1. Zr$_{2}$SiC$_{3}$ (Cm): DFT-PBEsol calculated density 5.667 g/cm^3, mean NN distance 1.870 angstrom, a-axis lattice constant 10.63 angstrom, unit-cell parameter b 2.947 angstrom, cell length c 5.282 angstrom, cell angle beta (conventional cell) 119.2 deg
2. TiSi2 (Fm-3m): PET-OMat-S (machine-learned potential) mean atomic volume 17.4 Å3/atom; vs measured: TiSi2 (Fddd): volume = 14.14 Å³/atom (diffraction)